Task: estimate the DFT-r2SCAN result for Eu2GeOsO8 (space group C2).
Answer: atomic volume 12.7 Å^3/atom

Q: What does DFT-r2SCAN give for Zr6CoRh (space group I4/mmm)?
A: The atomic volume is 20.1 Å^3/atom.

Q: What does r²SCAN+rVV10 give for In4SnSe7 (space group Pmn21)?
A: The atomic volume is 30.6 Å^3/atom.

Task: estimate the DFT-r2SCAN result for TiTaNi (space group Fddd).
Answer: atomic volume 15.1 Å^3/atom

Task: estimate the DFT-r2SCAN result for Mn13Si3 (space group P4mm).
Answer: atomic volume 12.5 Å^3/atom

Task: estimate the DFT-r2SCAN result for Ti5Ru4Zn (space group P4/mmm).
Answer: atomic volume 14.6 Å^3/atom

Q: What does DFT-r2SCAN give for Ta3NbSn (space group C2/c)?
A: The atomic volume is 18.7 Å^3/atom.

Q: What does DFT-r2SCAN give for La2Pd3PtGa2 (space group P3m1)?
A: The atomic volume is 20.6 Å^3/atom.

Task: estimate the r²SCAN+rVV10 result for C16H12Br2F2S2 (space group P-1).
Answer: atomic volume 11.1 Å^3/atom

Task: estimate the DFT-r2SCAN result for Cu2WO4 (space group P-1).
Answer: atomic volume 12.5 Å^3/atom
Measurements on Cu2WO4 (P1) find a volume of 12.58 Å³/atom (diffraction).

Task: estimate the r²SCAN+U+rVV10 result for Tl5CrBr8 (space group Cmmm).
Answer: atomic volume 38.5 Å^3/atom

Q: What does DFT-r2SCAN give for Gd4N2SeS2 (space group C2/m)?
A: The atomic volume is 22.6 Å^3/atom.

Q: What does DFT-r2SCAN give for FeP3 (space group Im-3)?
A: The atomic volume is 14.7 Å^3/atom.

Task: estimate the r²SCAN+rVV10 result for (H3O)Nd(SO4)2 (space group P21/c).
Answer: atomic volume 10.6 Å^3/atom
Experiment gives it a volume of 11.44 Å³/atom (293 K, diffraction).

Q: What does DFT-r2SCAN give for Ba2Ga3Si (space group Fmmm)?
A: The atomic volume is 27.9 Å^3/atom.

Q: What does r²SCAN+U give for Li3Ni2Co2O8 (space group P-1)?
A: The atomic volume is 8.8 Å^3/atom.

Q: What does DFT-r2SCAN give for CaAu8Ga4 (space group I4/mmm)?
A: The atomic volume is 18.0 Å^3/atom.

Task: estimate the r²SCAN+rVV10 result for Cs3In2PuBr9 (space group C2/m).
Answer: atomic volume 38.4 Å^3/atom

Task: estimate the DFT-r2SCAN result for CsCO2N4 (space group P-1).
Answer: atomic volume 15.3 Å^3/atom
In experiments on it, the volume is 15.01 Å³/atom (153 K, diffraction).

Q: What does r²SCAN+rVV10 give for ReBrCl3 (space group C2/m)?
A: The atomic volume is 23.7 Å^3/atom.

Task: estimate the DFT-r2SCAN result for AgMg(SO4)2 (space group P-1).
Answer: atomic volume 12.2 Å^3/atom

Q: What does r²SCAN+rVV10 give for C10H12AgN3O6 (space group P-1)?
A: The atomic volume is 9.5 Å^3/atom.

Task: estimate the r²SCAN+rVV10 result for BaB2S4 (space group R-3).
Answer: atomic volume 24.0 Å^3/atom
When BaB2S4 (Cc) is measured, the volume is 20.99 Å³/atom (diffraction).

Q: What does DFT-r2SCAN give for CaPtTeO6 (space group P-31c)?
A: The atomic volume is 13.1 Å^3/atom.